Task: estimate the r2SCAN meta-GGA result for V8Cr2Co in C2/m.
Answer: magnetic moment 0.0 μB/atom

Task: estimate the r2SCAN+U result for PbPuO4 (lead plutonium oxide) in Pbcm, #57.
Answer: magnetic moment 0.3 μB/atom

Task: estimate the r2SCAN meta-GGA result for Ag2FeSn3Se8 (silver iron tin selenide) in R-3m, #166.
Answer: magnetic moment 0.0 μB/atom

Q: What does r2SCAN+U give for KNpGeO5 in C2/c?
A: The magnetic moment is 0.0 μB/atom.

Task: estimate the r2SCAN+rVV10 result for KBa2NpS5 (potassium barium neptunium sulfide) in Immm, #71.
Answer: magnetic moment 0.0 μB/atom

Task: estimate the r2SCAN meta-GGA result for intermetallic MnPd3Al2 in P4/mmm, #123.
Answer: magnetic moment 0.0 μB/atom

Task: estimate the r2SCAN+rVV10 result for Cs2TlCu2Cl6 (cesium thallium copper chloride) in C2/m, #12.
Answer: magnetic moment 0.1 μB/atom

Task: estimate the r2SCAN+U+rVV10 result for MnF3·3H2O in P21/c.
Answer: magnetic moment 0.3 μB/atom

Task: estimate the r2SCAN meta-GGA result for intermetallic CeCuSn in P63/mmc, #194.
Answer: magnetic moment 0.3 μB/atom
Experimentally, it has a saturation moment per atom of 0.3333 μB (in a saturating field, 5 K, VSM magnetisation at 80 kOe).

Q: What does r2SCAN meta-GGA give for K3Sc2PuS6 (potassium scandium plutonium sulfide) in C2/m, #12?
A: The magnetic moment is 0.0 μB/atom.

Task: estimate the r2SCAN+rVV10 result for Ba2AlSnS5 (barium aluminum tin sulfide) in Cmc21, #36.
Answer: magnetic moment 0.0 μB/atom

Q: What does r2SCAN+U give for Pu2NCl3 in Iba2?
A: The magnetic moment is 0.0 μB/atom.